Q: What does MACE-MPA-0 (machine-learned potential) give for orthorhombic NbOS (Pmn21, #31)?
A: The minimum optical phonon frequency ω_min at the Γ point (imaginary modes negative) is -90.16 cm⁻¹.

Task: estimate the r²SCAN result for Sc4InN5 (R-3m).
Answer: electron effective mass m* 0.41 m₀

Q: What does MACE-MPA-0 (machine-learned potential) give for GeSi5 (C2/m)?
A: The volume is 21.0 Å³ per atom.

Q: What does PBE give for orthorhombic Ru2P (Pnma, #62) (+1% (001) biaxial strain)?
A: The average DOS within approximately ±0.4 eV of the Fermi level is 0.928 states/eV per atom.

Task: estimate the PBE result for Li8HfO6 (R-3) (+3% uniaxial strain along [0001], other dimensions held).
Answer: average distance from each atom to its closest neighbor 1.956 Å, d_min(Li–first shell) 1.910 Å and longest center-to-vertex distance in the Li coordination polyhedron 2.148 Å

Task: estimate the LDA result for tetragonal CSi3 (P-4m2, #115).
Answer: volume 14.3 Å³ per atom

Q: What does r²SCAN give for HfAu2 (I4/mmm) (at 8 GPa)?
A: The volume is 17.5 Å³ per atom.

Measurements on Ba2YNbO6 (Fm-3m) find a band gap of 3.8 eV (powder, diffuse reflectance).
Task: estimate the r²SCAN0 result for Ba2YNbO6 (Fm-3m).
Answer: calculated band gap 5.63 eV

Task: estimate the PBE result for hexagonal TaPbSe2 (P-6m2, #187) (sheared by +2.25% between the [0001] and [1-100] axes).
Answer: average DOS within approximately ±0.2 eV of the Fermi level 0.443 states/eV per atom, average electron speed at the Fermi level 4.937 10⁵ m/s, strain energy per atom 0.277 meV per atom and shear stress σs 0.159 GPa

Q: What does PET-OMAD-S (machine-learned potential) give for cubic ScMg2TaS6 (Fm-3m, #225)?
A: The minimum optical phonon frequency ω_min at the Γ point (imaginary modes negative) is -210.6 cm⁻¹.

Task: estimate the MEAM (force field) result for Pt3Cu (Pmmm) (at 10 GPa).
Answer: volume 13.9 Å³ per atom

Q: What does rev-vdW-DF2 give for SnGe3Br8 (P-6m2) (-4.5% biaxial strain in the (0001) plane)?
A: The strain perpendicular to the (0001) plane is 1.027 %.